{"compound": "Ge4 Pb1 Si3", "space_group": "P-4m2, #115", "method": "MACE-MPA-0 (machine-learned potential)", "remark": "without LO-TO splitting", "top zone-centre optical mode [cm^-1]": 305}
{"compound": "fluorite-type NiSi2", "system": "+1.5% biaxial strain in the (001) plane", "method": "GFN1-xTB (tight binding)", "remark": "without LO-TO splitting", "top zone-centre optical mode [cm^-1]": 228}
{"compound": "Ag2IBr", "space_group": "P4/nmm", "method": "PET-MAD-S 1.6 (machine-learned potential)", "remark": "without LO-TO splitting", "top zone-centre optical mode [cm^-1]": 136}
{"compound": "In2GaAl3P6 (indium gallium aluminum phosphide)", "space_group": "Cm, #8", "method": "PET-OMat-S (machine-learned potential)", "remark": "without LO-TO splitting", "top zone-centre optical mode [cm^-1]": 433}
{"compound": "TaW", "space_group": "Cmmm", "system": "-3% uniaxial strain along [100]", "method": "EAM (force field)", "remark": "without LO-TO splitting", "top zone-centre optical mode [cm^-1]": 201}
{"compound": "CoRu intermetallic", "space_group": "P4/mmm, #123", "method": "PET-OMat-S (machine-learned potential)", "remark": "without LO-TO splitting", "top zone-centre optical mode [cm^-1]": 188}
{"compound": "Zr3GeO8", "space_group": "Amm2", "method": "MACE-MPA-0+D3(BJ) (machine-learned potential)", "remark": "without LO-TO splitting", "top zone-centre optical mode [cm^-1]": 747}
{"compound": "L12 Pt3In", "space_group": "Pm-3m", "method": "GGA-PBE", "remark": "without LO-TO splitting", "top zone-centre optical mode [cm^-1]": 174}
{"compound": "Bi", "system": "2D sheet", "method": "rev-vdW-DF2", "remark": "without LO-TO splitting", "top zone-centre optical mode [cm^-1]": 142}
{"compound": "LiCu3O2 (lithium copper oxide)", "space_group": "Pn-3m, #224", "method": "MACE-MPA-0 (machine-learned potential)", "remark": "without LO-TO splitting", "top zone-centre optical mode [cm^-1]": 344}
{"compound": "Cu2ZrWO6", "space_group": "R-3", "method": "PET-MAD-S 1.6 (machine-learned potential)", "remark": "without LO-TO splitting", "top zone-centre optical mode [cm^-1]": 806}
{"compound": "Al2 As1 Bi1", "space_group": "R3m, #160", "system": "on the lattice of Al2AsSb", "method": "PET-OMAD-S (machine-learned potential)", "remark": "without LO-TO splitting", "top zone-centre optical mode [cm^-1]": 360}
{"compound": "IrCu intermetallic", "space_group": "Cmmm, #65", "method": "MACE-MPA-0 (machine-learned potential)", "remark": "without LO-TO splitting", "top zone-centre optical mode [cm^-1]": 211}
{"compound": "ordered HgSe0.5Te0.5", "space_group": "R3m, #160", "method": "GGA-PBE", "remark": "without LO-TO splitting", "top zone-centre optical mode [cm^-1]": 148}
{"compound": "As1 In3 N1 P1", "space_group": "P3m1, #156", "method": "PET-MAD-S 1.6 (machine-learned potential)", "remark": "without LO-TO splitting", "top zone-centre optical mode [cm^-1]": 513}
{"compound": "BaHgSe2", "space_group": "R-3m", "method": "r²SCAN", "remark": "without LO-TO splitting", "top zone-centre optical mode [cm^-1]": 255}
{"compound": "CaSe2 (calcium selenide)", "space_group": "I4/mmm, #139", "system": "+2% uniaxial strain along [001]", "method": "r²SCAN+rVV10", "remark": "without LO-TO splitting", "top zone-centre optical mode [cm^-1]": 265}
{"compound": "ordered Sn0.25Si0.75", "space_group": "Fmm2, #42", "method": "GFN1-xTB (tight binding)", "remark": "without LO-TO splitting", "top zone-centre optical mode [cm^-1]": 474}
{"compound": "CrCl3 (chromium chloride)", "system": "2D sheet, -1.5% biaxial strain in its plane", "method": "GGA-PBEsol", "remark": "without LO-TO splitting", "top zone-centre optical mode [cm^-1]": 390}
{"compound": "Ni2Sn", "space_group": "P63/mmc", "method": "DFT-LDA", "remark": "without LO-TO splitting", "top zone-centre optical mode [cm^-1]": 269}
{"compound": "Au2Co7Sn3", "space_group": "P3m1", "method": "PET-OMat-S (machine-learned potential)", "remark": "without LO-TO splitting", "top zone-centre optical mode [cm^-1]": 250}
{"compound": "tetragonal HfO2", "system": "+0.8% biaxial strain in the (001) plane", "method": "GGA-PBEsol", "remark": "without LO-TO splitting", "top zone-centre optical mode [cm^-1]": 658, "lab value": "unstrained HfO2 (P21/c): highest zone-centre phonon = 773 cm⁻¹ (Raman scattering)"}
{"compound": "Lu2AlGaO6", "space_group": "Cm", "method": "MACE-MPA-0 (machine-learned potential)", "remark": "without LO-TO splitting", "top zone-centre optical mode [cm^-1]": 725}
{"compound": "AgCuO (silver copper oxide)", "space_group": "Cmme, #67", "system": "at 2.5 GPa", "method": "GGA-PBEsol", "remark": "without LO-TO splitting", "top zone-centre optical mode [cm^-1]": 670}